We ran LAK on rock-salt indium(III) arsenide and found that its volume is 24.2 A^3/atom. In the lab, InAs (F-43m) shows a volume of 27.79 Å³/atom (diffraction).

When Cs₂RbAsF₆ in Fm-3m, cubic is calculated with HSE06, the volume is 21.4 A^3/atom.

We ran LDA on KCaClBr2 in Cmcm and found that its volume is 28.1 A^3/atom.

We ran r²SCAN on CsK2I3 in P-3m1 and found that its volume is 49.0 A^3/atom.

When MgZn2O3 in I4/mmm is calculated with PET-MAD-S 1.6 (machine-learned potential), the volume is 9.6 A^3/atom.

When Nb₃As in Pm-3n, cubic is calculated with HISS, the volume is 16.5 A^3/atom. Experiment gives Nb3As (P42/n) a volume of 17.22 Å³/atom (diffraction).

When scheelite-type calcium tungsten oxide (+1.5% biaxial strain parallel to (001)) is calculated with LDA, the volume is 12.5 A^3/atom. As measured, unstrained CaWO4 (I41/a) has a volume of 13.03 Å³/atom (diffraction).

We ran r2SCAN+rVV10+SOC on Cs₂SrF₄ in I4/mmm, tetragonal (+0.5% biaxial strain parallel to (001)) and found that its volume is 23.5 A^3/atom.

We ran LDA on 2H-SnS2 in P-3m1 (-3% biaxial strain in the (0001) plane) and found that its volume is 21.0 A^3/atom.

When LaInSi₂ in P-3m1, trigonal is calculated with PET-OMAD-S (machine-learned potential), the volume is 22.8 A^3/atom.

When InCdSb in P6₃mc, hexagonal is calculated with r²SCAN, the volume is 27.9 A^3/atom.

When Ga₄PN₂Sb in R3m, rhombohedral is calculated with PBEsol, the volume is 16.9 A^3/atom.

When GaAl₅N₅P in R3, rhombohedral is calculated with r²SCAN, the volume is 11.9 A^3/atom.

When GaB₂ in P6/mmm, hexagonal is calculated with LDA, the volume is 9.1 A^3/atom.

We ran PBEsol+D3 on lithium fluoride (LiF) in P6₃/mmc, hexagonal and found that its volume is 9.3 A^3/atom. In experiments on LiF (Fm-3m), the volume is 8.17 Å³/atom (diffraction).

When MoNbO₄ in P-42₁m, tetragonal is calculated with PBEsol, the volume is 11.3 A^3/atom.

When Al₄RhNi in I422, tetragonal is calculated with r²SCAN, the volume is 14.9 A^3/atom.

We ran r²SCAN on CaZn2WAs4 in I-42m and found that its volume is 25.4 A^3/atom.

When Ga₄Sb₃As in P3m1, trigonal is calculated with HSE06, the volume is 27.4 A^3/atom.

When Ca₃PbO₅ in P-43m, cubic is calculated with LDA, the volume is 15.7 A^3/atom.

We ran r2SCAN+D3(BJ) on Ta₂Sn₂S₇Se in P3m1, trigonal (-0.75% strain applied along the [11-20] axis) and found that its volume is 21.4 A^3/atom.

When PbSi₅ in C2/m, monoclinic (+2.4% biaxial strain parallel to (001)) is calculated with HSE06, the volume is 23.6 A^3/atom.

We ran r²SCAN on Sc2InYN4 in P2/m and found that its volume is 12.6 A^3/atom.

When AuYO2 in P63/mmc is calculated with r²SCAN, the volume is 14.4 A^3/atom.

When CdGa₄Bi₄Te in R3m, rhombohedral (-1.5% biaxial strain parallel to (11-20)) is calculated with HSE06, the volume is 32.0 A^3/atom.

We ran LDA on Cd₂HgZnS₄ in R3m, rhombohedral and found that its volume is 22.9 A^3/atom.

We ran SG4 on Mg₂ScSn in P4/mmm, tetragonal (-1.2% biaxial strain parallel to (001)) and found that its volume is 20.9 A^3/atom.

We ran r²SCAN on NbW₂Ir₃ in P4/mmm, tetragonal and found that its volume is 15.2 A^3/atom.

We ran PBEsol on Hg₂Zn₅S₅Te₂ in R3m, rhombohedral and found that its volume is 23.3 A^3/atom.

We ran PBEsol on hafnium monosilicide (HfSi) in Fm-3m, cubic and found that its volume is 18.6 A^3/atom. In experiments on HfSi (Pnma), the volume is 16.97 Å³/atom (diffraction).

We ran r2SCAN+rVV10 on PbC2O4 in C2/c and found that its volume is 12.9 A^3/atom.

We ran HSE12 on CaInPd₂ in P4/mmm, tetragonal and found that its volume is 19.1 A^3/atom.